formula; symmetry; theory; result; lab value
NaLaCd₂O₄; C2/c, no. 15; DFT (r2SCAN); net spin moment 0.00 Bohr magnetons per atom; -
AcOCl (actinium oxychloride); P4/nmm, no. 129; DFT-PBEsol; volume per atom 20.8 Å3/atom; volume = 21.31 Å³/atom (diffraction)